Calculated properties

triclinic GaCrMoTe4 (gallium chromium molybdenum telluride) (#2) by r2SCAN+rVV10 => largest atomic moment 3.16 μB, magnetisation 0.00 T, size of the spin polarisation at Fermi level 0.00 %, lead of parallel spins over the best other order -11 meV per magnetic atom
tetragonal BaMn2P2 (barium manganese phosphide) (#139) by r2SCAN+rVV10 => largest atomic moment 3.68 μB, magnetisation 0.00 T, lead of parallel spins over the best other order -505 meV per magnetic atom [expt.: ordered moment = 4.2 μB (ThCr2Si2-type tetragonal, powder, for Mn, neutron diffraction)]
CaCrSb (P-62m) by r2SCAN+rVV10 => largest atomic moment 3.95 μB, magnetisation 0.00 T, lead of parallel spins over the best other order -189 meV per magnetic atom
hexagonal Cr-Ir-Ga compound CrIrGa (#189) by DFT-r2SCAN => largest atomic moment 3.14 μB, magnetisation 0.00 T, size of the spin polarisation at Fermi level 0.00 %, lead of parallel spins over the best other order -401 meV per magnetic atom
rhombohedral Y2Mn2Te5 (yttrium manganese telluride) (#166) by r2SCAN+rVV10 => largest atomic moment 4.24 μB, magnetisation 0.00 T, lead of parallel spins over the best other order -271 meV per magnetic atom
monoclinic AgTiO2 (silver titanium oxide) (#12) by r2SCAN+U (remark: the magnetic order is undecided) => largest atomic moment 0.18 μB, magnetisation 0.01 T, size of the spin polarisation at Fermi level 33 %, lead of parallel spins over the best other order 0.0 meV per magnetic atom
rhombohedral Ni2SiTe4 (#160) by r2SCAN+rVV10 (remark: the magnetic order is undecided) => largest atomic moment 0.43 μB, magnetisation 0.02 T, size of the spin polarisation at Fermi level 3 %, lead of parallel spins over the best other order 2 meV per magnetic atom
RuO2 (P42/mnm) by r2SCAN+rVV10 => largest atomic moment 0.73 μB, magnetisation 0.00 T, size of the spin polarisation at Fermi level 0.00 %, lead of parallel spins over the best other order -26.2 meV per magnetic atom
TiReO4 (I41md) by r2SCAN+U => largest atomic moment 1.26 μB, magnetisation 0.00 T, lead of parallel spins over the best other order -119 meV per magnetic atom
β-MnO2 (P42/mnm) by DFT-HSE06 => largest atomic moment 2.53 μB, magnetisation 0.00 T, lead of parallel spins over the best other order -30 meV per magnetic atom [expt.: ordered moment = 2.34 μB (rutile, for Mn, neutron scattering)]
Li4NbO5 (P-1) by DFT-r2SCAN (remark: the magnetic order is undecided) => largest atomic moment 0.54 μB, lead of parallel spins over the best other order 1 meV per magnetic atom
triclinic NaLiCuOF2 (#1) by DFT-r2SCAN => largest atomic moment 0.62 μB, magnetisation 0.00 T, lead of parallel spins over the best other order -45 meV per magnetic atom
triclinic Sr8Ru4WTeO24 (#2) by DFT-r2SCAN => largest atomic moment 1.31 μB, magnetisation 0.00 T, lead of parallel spins over the best other order -58 meV per magnetic atom
triclinic CuMnBO3 (#1) by r2SCAN+U => largest atomic moment 4.03 μB, magnetisation 0.00 T, lead of parallel spins over the best other order -28 meV per magnetic atom
monoclinic CuAl3O6 (copper aluminum oxide) (#7) by DFT-r2SCAN => largest atomic moment 0.95 μB, magnetisation 0.00 T, lead of parallel spins over the best other order -44 meV per magnetic atom
trigonal CoPtGa2O6 (cobalt platinum gallium oxide) (#162) by r2SCAN+U (remark: the magnetic order is undecided) => largest atomic moment 2.65 μB, magnetisation 0.11 T, lead of parallel spins over the best other order 0.0 meV per magnetic atom
cubic MnPdSb6 (manganese palladium antimonide) (#201) by r2SCAN+rVV10 => largest atomic moment 3.18 μB, magnetisation 0.00 T, size of the spin polarisation at Fermi level 0.00 %, lead of parallel spins over the best other order -104 meV per magnetic atom
Co2Ni6Cu2H5 (R-3m) by DFT-r2SCAN (remark: the magnetic order is undecided) => largest atomic moment 2.03 μB, magnetisation 0.00 T, size of the spin polarisation at Fermi level 0.00 %, lead of parallel spins over the best other order -3 meV per magnetic atom
orthorhombic ScMo2N3 (scandium molybdenum nitride) (#63) by DFT-r2SCAN => largest atomic moment 0.42 μB, magnetisation 0.00 T, size of the spin polarisation at Fermi level 0.00 %, lead of parallel spins over the best other order -7 meV per magnetic atom
monoclinic Y3N (yttrium nitride) (#12) by DFT-r2SCAN => largest atomic moment 0.23 μB, magnetisation 0.00 T, size of the spin polarisation at Fermi level 0.00 %, lead of parallel spins over the best other order -37 meV per magnetic atom
trigonal Mo3PN4 (#156) by r2SCAN+rVV10 (remark: the magnetic order is undecided) => largest atomic moment 0.36 μB, magnetisation 0.00 T, size of the spin polarisation at Fermi level 0.00 %
Na3Li3Cu4CoF21 (P1) by r2SCAN+U => largest atomic moment 3.12 μB, magnetisation 0.00 T, lead of parallel spins over the best other order -80 meV per magnetic atom
tetragonal La3B2 (lanthanum boride) (#127) by DFT-r2SCAN => largest atomic moment 0.59 μB, magnetisation 0.00 T, size of the spin polarisation at Fermi level 0.00 %
tetragonal YMnO4 (yttrium manganese oxide) (#141) by DFT-r2SCAN => largest atomic moment 1.43 μB, magnetisation 0.00 T, lead of parallel spins over the best other order -9 meV per magnetic atom
orthorhombic Ti-Fe-Al compound TiFeAl (#63) by DFT-PBEsol => largest atomic moment 1.32 μB, magnetisation 0.25 T, size of the spin polarisation at Fermi level 1 %, lead of parallel spins over the best other order 8 meV per magnetic atom
ZnPdScF7 (P1) by DFT-r2SCAN => largest atomic moment 1.36 μB, magnetisation 0.00 T, lead of parallel spins over the best other order -85 meV per magnetic atom
ZrTi3Mn6Cu2 (P3m1) by DFT-r2SCAN => largest atomic moment 3.37 μB, magnetisation 0.91 T, size of the spin polarisation at Fermi level 4 %
tetragonal Y4FeAs4O (#115) by r2SCAN+rVV10 => largest atomic moment 2.87 μB, magnetisation 0.00 T, size of the spin polarisation at Fermi level 0.00 %, lead of parallel spins over the best other order -264 meV per magnetic atom
V4ZnSi3 (I4/mcm) by DFT-r2SCAN (remark: the magnetic order is undecided) => largest atomic moment 0.07 μB, magnetisation 0.04 T, size of the spin polarisation at Fermi level 2 %, lead of parallel spins over the best other order 0.0 meV per magnetic atom
tetragonal La-Cr compound LaCr3 (#129) by DFT-r2SCAN (remark: the magnetic order is undecided) => largest atomic moment 3.42 μB, magnetisation 0.08 T, size of the spin polarisation at Fermi level 44 %
hexagonal Ti3Cr3GeSiSb (#174) by DFT-r2SCAN => largest atomic moment 2.48 μB, magnetisation 0.45 T, size of the spin polarisation at Fermi level 13 %, lead of parallel spins over the best other order 116.8 meV per magnetic atom
Zn3Ni2Al3S8 (P-4) by DFT-r2SCAN (remark: the magnetic order is undecided) => largest atomic moment 0.49 μB, magnetisation 0.04 T, size of the spin polarisation at Fermi level 100 %, lead of parallel spins over the best other order 1 meV per magnetic atom